Calculated properties

[MACE-MPA-0 (machine-learned potential)] B1 indium mononitride, -2.25% (001) biaxial strain: energy relative to the unstrained cell = 13.12 meV/atom, mean in-plane stress, positive in tension = -7.631 GPa
[PBE+U] NaCoMnF6 (P4_2nm, #102): formation energy = -2.69 eV/atom
[GGA-PBE] EuAl2Si2 (P-3m1, #164), under uniaxial strain of +0.5% in the [0001] direction: net magnetic moment = 1.37 μB/atom; vs lab value: unstrained EuAl2Si2 (P-3m1): saturation moment per atom = 1.4 μB (single crystal, in a saturating field, 2 K, SQUID magnetisation)
[DFT-LDA] Ir3In (Pm-3m): density of states within about 0.2 eV of the Fermi level = 1.055 states/eV per atom